{"compound": "InO (indium monoxide)", "space_group": "I4/mmm", "method": "r2SCAN meta-GGA", "average volume per atom [A^3/atom]": 18.3}
{"compound": "LaRh2Zn3 intermetallic", "space_group": "P6/mmm", "system": "uniaxially strained by +2% along [1-100]", "method": "DFT (PBEsol)", "average volume per atom [A^3/atom]": 17.1}
{"compound": "Ag2Cu5 intermetallic", "space_group": "I4/mmm", "method": "DFT (PBEsol)", "average volume per atom [A^3/atom]": 12.9}
{"compound": "Ca3GeO", "space_group": "Imma", "system": "+2.25% (001) biaxial strain", "method": "MACE-MPA-0+D3(BJ) (machine-learned potential)", "average volume per atom [A^3/atom]": 21.7, "experiment": "unstrained Ca3GeO (Pm-3m): volume 21.14 Å³/atom (diffraction)"}
{"compound": "lanthanum gold cadmium antimonide LaAuCdSb2", "space_group": "P3m1", "method": "rVV10", "average volume per atom [A^3/atom]": 30.8}
{"compound": "Ba2SrAg intermetallic", "space_group": "P4/mmm", "method": "WC", "average volume per atom [A^3/atom]": 43.5}
{"compound": "Y2Ni2Ga intermetallic", "space_group": "Immm", "system": "-0.75% (001) biaxial strain", "method": "HSE06 hybrid DFT", "average volume per atom [A^3/atom]": 18.3}
{"compound": "Al4SbAs3", "space_group": "P-43m", "method": "r2SCAN meta-GGA", "average volume per atom [A^3/atom]": 24.4}